Calculated properties

GaAl2P2N (P3m1); DFT (PBEsol); elastic constant C44: 47.33 GPa; Poisson's ratio (Hill average): 0.288; Vickers hardness (empirical estimate): 7.689 GPa; longitudinal speed of sound in a polycrystal: 7.199 km/s; transverse speed of sound in a polycrystal: 3.927 km/s; elastic Debye temperature: 509.8 K
Co3Ti3Ge2Si (P-6, No. 174); MACE-MPA-0 (machine-learned potential); elastic constant C44: 106.7 GPa
NiCo2Ir (P-6m2, No. 187); PET-OMat-S (machine-learned potential); elastic constant C44: 85.28 GPa; Poisson's ratio (Hill average): 0.281; longitudinal speed of sound in a polycrystal: 5.198 km/s; transverse speed of sound in a polycrystal: 2.871 km/s; elastic Debye temperature: 415.0 K
Sn2SbI (P-6m2, No. 187); PET-OMAD-S (machine-learned potential); elastic constant C44: 22.80 GPa; Poisson's ratio (Hill average): 0.294; longitudinal speed of sound in a polycrystal: 2.985 km/s; transverse speed of sound in a polycrystal: 1.611 km/s; elastic Debye temperature: 167.4 K
Cd4ZnTe5 (R3m); Stillinger-Weber (force field); elastic constant C44: 17.21 GPa; Poisson's ratio (Hill average): 0.307; longitudinal speed of sound in a polycrystal: 3.502 km/s; transverse speed of sound in a polycrystal: 1.847 km/s; elastic Debye temperature: 192.2 K
BiSbSe2Te (R3m, No. 160); MACE-MPA-0+D3(BJ) (machine-learned potential); elastic constant C44: 19.33 GPa; Poisson's ratio (Hill average): 0.309
ZnMgGe2O6 (R3, No. 146); PET-OMAD-S (machine-learned potential); elastic constant C44: 54.95 GPa
trigonal tellurium (P3221, No. 154); PET-OMat-S (machine-learned potential); elastic constant C44: 23.36 GPa; Poisson's ratio (Hill average): 0.291; longitudinal speed of sound in a polycrystal: 2.567 km/s; transverse speed of sound in a polycrystal: 1.393 km/s; elastic Debye temperature: 141.2 K [observed: C44 30.94 GPa (single crystal), Poisson's ratio 0.33 (hexagonal), longitudinal speed of sound 2610 m/s (hexagonal, 293 K), transverse speed of sound 1.41 km/s (polycrystal, 98% dense, ultrasonic pulse-echo), Debye temperature 153 K (low temperature limit)]